Simulation summary

r2SCAN+rVV10 predicts that C1 O3 S1 Zn2 (space group P2) has a theoretical direct band gap of 2.80 eV.
DFT-r2SCAN predicts that TiFeCoSi (space group Fm-3m) has a D_calc of 6.86 g cm⁻³, an energy relative to competing phases of 36 meV per atom, an atomization energy per atom of 5.26 eV/atom and a DOS at the Fermi level of 0.24 per eV per atom.
DFT-HSE06 predicts that Cs1 F1 Mo1 O3 (space group P-42_1m) has a theoretical electronic band gap of 2.91 eV.
r2SCAN+U+rVV10 predicts that Cr1 F7 V1 (space group P-1) has a D_calc of 3.70 g cm⁻³ and an energy relative to competing phases of 7 meV per atom.
DFT-r2SCAN gives Ca1 Co2 N2(11-22) (space group P-3m1) a specific surface energy of 1.09 J m⁻².
DFT-r2SCAN gives C3 Re2 Ta2 (space group R-3m) a B_0 of 317 GPa.
G0W0 with the Bethe-Salpeter equation (from r2SCAN) predicts that F5 Ti1 Tl1 (space group Pnma) has a lowest zero-momentum exciton energy E_X (G0W0/BSE) of 5.51 eV and a theoretical electron–hole binding energy counted in the optical gap E_opt of 1.92 eV.
DFT-r2SCAN gives Cu1 Ga1 Ni1 S3 (space group C222_1) a modulus of rigidity of 34 GPa and a Young's modulus E of 90 GPa.
DFT-r2SCAN gives Ga6 Se1 (space group P-1) (NM calculation) an average volume per atom of 20.4 A^3/atom.
DFT-r2SCAN predicts that Sr4O3 (space group C2/m) has an E_form of -2.51 eV/atom.
PBEsol+DMFT at 600 K with a fixed double counting, paramagnetic gives Al7 Cu6 Pd1 Se14 (space group P-4m2) (double counting: fixed, bands: pbesol, kelvin: 600) an energy gap from paramagnetic DMFT of 0.0 eV, a DMFT mass renormalization of 1.24, a Sommerfeld parameter γ per f.u. in dynamical mean-field theory (DMFT) of 11.2 mJ/(mol K²), a largest PM-state long-lived site magnetic moment along one axis calculated with DMFT of 0.19 μ_B and a largest DMFT instantaneous on-site magnetic moment (z component) of 0.79 μ_B.
DFT-r2SCAN gives Mo1 O6 Tl2 (space group P2/c) an energy relative to competing phases of -4 meV per atom.
G0W0 from r2SCAN gives ScGaAl2O6 (space group Pna21) a theoretical direct–fundamental quasiparticle gap difference (G₀W₀, electron–hole interaction neglected) of 0.00 eV.
r2SCAN+rVV10 gives Ni12OsTa7Te12 (space group P2/m) a D_calc of 9.81 g cm⁻³, an energy relative to competing phases of 28 meV per atom, an atomization energy per atom of 5.24 eV/atom and a DOS at the Fermi level of 0.48 per eV per atom.
r2SCAN+U gives Cu1 O1 (space group P4/mbm) a largest atomic magnetic moment of 0.66 μ_B, a magnetisation μ_0M of 0.29 T and an energy change from FM to the most stable non-FM ordering of -67 meV per magnetic atom. Measurements on Cu1 O1 (C2/c) find an ordered moment of 0.64 μB (for Cu).
DD-RSH-CAM with spin-orbit coupling gives SrO2 (space group R-3) a theoretical electronic band gap of 6.37 eV.
DFT-r2SCAN predicts that FeF4 (space group P21/c) has a modulus of rigidity of 14 GPa and a Young's modulus E of 35 GPa.
DFT-r2SCAN gives Y4CoSi2 (space group C2/m) a largest atomic magnetic moment of 1.44 μ_B, a magnetisation μ_0M of 0.00 T, an absolute spin polarisation at the Fermi level of 0.00 % and an energy change from FM to the most stable non-FM ordering of -24 meV per magnetic atom.
r2SCANh gives Sr3YTiO6 (space group R-3c) an E_form of -3.28 eV/atom.
r2SCAN+U predicts that Cu1 Fe1 Li2 O4 (space group P2/c) has a magnetic moment of 0.00 Bohr magnetons per atom.
DFT-r2SCAN gives Ge1 O6 Zr2 (space group C2/c) a theoretical electronic band gap of 4.56 eV.
r2SCAN+U predicts that O6 Rh2 W1 (space group P4_2/mnm) has an E_form of -1.53 eV/atom.
DFT-r2SCAN gives Ge1 N4 Si2 (space group Pnma) an E_form of -0.81 eV/atom.
r2SCAN+rVV10 gives Cu4 O1 Se1 (space group Cmc2_1) a D_calc of 6.49 g cm⁻³ and an atomization energy per atom of 3.90 eV/atom.
DFT-r2SCAN predicts that GeSiON2 (space group Cm) has a B_0 of 118 GPa.
r2SCAN+U gives Ti2NbO5 (space group P-1) an E_form of -3.04 eV/atom.
DFT-r2SCAN gives Be3 C1 Mn3 (space group Fd-3m) a B_0 of 136 GPa.
DFT-r2SCAN predicts that Fe1 Ru1 Si2 (space group P2_1) has a magnetic moment of 0.00 Bohr magnetons per atom.
r2SCAN+rVV10 predicts that VCr2CoAs3 (space group C2/m) has an average volume per atom of 15.2 A^3/atom.
r2SCAN+rVV10 gives Ca5As3 (space group P63/mcm) a D_calc of 3.40 g cm⁻³, an energy relative to competing phases of -29 meV per atom, an atomization energy per atom of 3.86 eV/atom and a DOS at the Fermi level of 0.06 per eV per atom. In the lab, it shows a density of 3.42 g/cm³ (Mn5Si3 type, X-ray density, X-ray diffraction).
DFT-r2SCAN predicts that Ni7B (space group Cmcm) has a magnetic moment of 0.43 Bohr magnetons per atom.
PBEsol+DMFT at 600 K with a fixed double counting gives Mn1 Si1 Zr1 (space group Pnma) (double counting: fixed, bands: pbesol, kelvin: 600) a magnetic-ion PDOS normalized to the total DOS at the poorer DMFT gap edge (0 when the gap is absent or determined by a wide band) of 0.00 %.